compound	space group	theory	calculated E_gap [eV]	expt.
CdSe2O5	C2/c	HSE06	4.60	-
TiS3	P21/m	HSE06	1.08	band gap = 0.9 eV (77 K, photocurrent spectroscopy)
NbGe2	I4/mmm	r2SCAN	0.00	NbGe2 (CrSi2 type, P6222): band gap = 0 eV (metallic, no gap)
alpha-RbN3	I4/mcm	DD-r²SCANH with spin-orbit coupling	7.70	-
La4Ga3Ge	Pmm2	r2SCAN	0.00	-
Y2Ge2O7	P21/c	DD-RSH-CAM with spin-orbit coupling	7.74	-
MgZrO3	R3c	HSE06	6.46	-
W2N3	C2/m	r2SCAN	0.00	-
Mg2Ir5SiB2	P4/mbm	r2SCAN	0.00	-
La2ZnO4	Cmce	an optimally tuned hybrid with spin-orbit coupling	3.74	-
SrHfO3	Pnma	HSE06	5.86	SrHfO3 (Pnma): band gap = 6.1 eV (film, spectroscopic ellipsometry)
PbCl2-type CaF2	-	HSE06	10.14	CaF2 (Fm-3m): band gap = 12.0 eV